## NaSbTe2 (R-3m)
revPBE results
calculated largest Eg near the Fermi energy: 0.778 eV
calculated E_LUMO − E_HOMO: 0.778 eV
experiment: NaSbTe2 (alloy, Fm-3m): band gap 0.47 eV

## InScGaAlO6 (R3), Pb substitutional on In (PbIn), 1 out of 4
DFT-PBEsol results
lattice parameter a: 5.152 Å
unit-cell parameter c: 14.01 Å
average distance from the dopant site to its 6 nearest neighbors: 2.346 Å
atomic volume change ΔΩ/Ω0: 1.349 %

## CuAlCr4S8 (F-43m), neutral vacancy on the S sublattice (VS) (next to 1 Al and 3 Cr), 28-atom supercell, referenced to the pure elements
PET-OMat-S (machine-learned potential) results
defect formation energy: 3.42 eV

## 2H β-gallium monoselenide
DFT (LDA) results
calculated band gap: 0.61 eV
experiment: band gap 2.0 eV

## wurtzite SiGe
DFT-r2SCAN results
atomic volume: 21.3 Å^3/atom

## PtMn (P4/mmm)
DFT-r2SCAN results
average DOS within approximately ±0.4 eV of the Fermi level: 0.260 states/eV per atom
spin polarization near EF: -7.08 %
highest spin moment of any atom: 4.090 μ_B
experiment: ordered moment 4.3 μB (for Mn, at room temperature)

## InAlSb2 (R3m)
DFT-PBE results
atomic volume: 33.2 Å^3/atom

## SnGe3 (P3m1), neutral Ge-on-Sn antisite (site 2 of 2), 32-atom cell, Sn-rich
optB88-vdW results
remark: doubtful: it includes the strain energy of another functional's geometry
defect formation energy: -0.37 eV

## Cr3Ga (Pm-3n), Zn substitutional on Ga (ZnGa), 1 out of 8
DFT-PBEsol results
lattice parameter a: 4.532 Å
average distance from the dopant site to its 12 nearest neighbors: 2.527 Å
atomic volume change ΔΩ/Ω0: -0.140 %

## NaBiSn2O6 (R3), In substitutional on Sn (InSn) (site 2 of 2), 1 out of 6
DFT-PBEsol results
lattice parameter a: 5.665 Å
unit-cell parameter c: 14.15 Å
average distance from the dopant site to its 6 nearest neighbors: 2.178 Å
atomic volume change ΔΩ/Ω0: 0.757 %

## Li2LuBiS4 (C2/m)
PW91 results
remark: doubtful: it includes the strain energy of another functional's geometry
E_form: -1.37 eV atom⁻¹

## Mo2STe3 (P3m1), neutral vacancy on the Mo sublattice (VMo) (next to 3 S and 3 Te), 24-atom host supercell
DFT-HSE06 results
remark: doubtful: the moment doesn't fit the electron count, so bands are partly filled on this k-mesh
calculated E_LUMO − E_HOMO: 0.000 eV
total magnetization of the cell: 1.5 μ_B
highest spin moment of any atom: 0.438 μ_B

## Al6Te3SeS2, nanosheet
DFT-r2SCAN results
calculated band gap: 1.68 eV

## ZrTaC2 (R-3m)
DFT-PBE results
E_form: -0.84 eV atom⁻¹

## rosiaite-type calcium metaantimonate
DFT-PBEsol results
calculated Eg (direct): 3.143 eV

## 2H-copper(I) gallium oxide (P63/mmc), (10-10) slab, t_film = 7.6 Å
PET-MAD-S 1.6 (machine-learned potential) results
surface energy: 0.88 J m-2

## Zr3Ti (Imm2)
DFT-PBE results
average DOS within approximately ±0.4 eV of the Fermi level: 1.246 states/eV per atom
polarization-averaged intraband plasma energy: 3.606 eV
product of resistivity and electron mean free path, averaged over directions: 13.37 10⁻¹⁶ Ω m²
mixing energy relative to Zr and Ti in the P63/mmc structure: 41.95 meV/atom

## bcc molybdenum
DFT-PBE results
average DOS within approximately ±0.4 eV of the Fermi level: 0.656 states/eV per atom
G_VRH: 115.5 GPa
Hill Young's modulus EH: 301.7 GPa
elastic modulus C11: 456.1 GPa
elastic modulus C12: 161.3 GPa
elastic modulus C44: 98.04 GPa
experiment: shear modulus 126 GPa (polycrystal, 293 K), Young's modulus 330 GPa (annealed), C11 440.8 GPa (bcc, single crystal, 298 K), C12 176 GPa (bcc), C44 110 GPa (bcc, single crystal, 298 K)

## ZnCd3Sn2O8 (Pm)
MACE-MPA-0 (machine-learned potential) results
remark: doubtful: the cell and its end members may not have kept one structure
enthalpy of mixing ΔH_mix from the Pbam end members Cd2SnO4 and Zn2SnO4: 25.65 meV/atom

## GeSi3 (P3m1), (11-20) slab, slab thickness 7.7 Å, H-passivated
PBE0@PBE results
calculated Eg (direct): 3.319 eV

## Bi3Sb3Se4S2 (P3m1), neutral vacancy on the Sb sublattice (VSb) (site 3 of 3), 36-atom supercell, referenced to the pure elements
r²SCAN+D3(BJ) results
defect formation energy: 1.04 eV

## InGaSe2, Zn substitutional on In (ZnIn) in a sheet, 1 out of 8
PBEsol+D3 results
remark: doubtful: the moment doesn't fit the electron count, so bands are partly filled on this k-mesh
total magnetization of the cell: 0.593 μ_B
highest spin moment of any atom: 0.103 μ_B

## chromium silicon tritelluride (CrSiTe3) (R-3), nanosheet, 1L
rVV10 results
magnetization M: 0.60 μB/atom

## indium(II) telluride (InTe), neutral vacancy on the Te sublattice (VTe) in a sheet, 36-atom host supercell
PBE0@PBE results
remark: doubtful
IP: 5.85 eV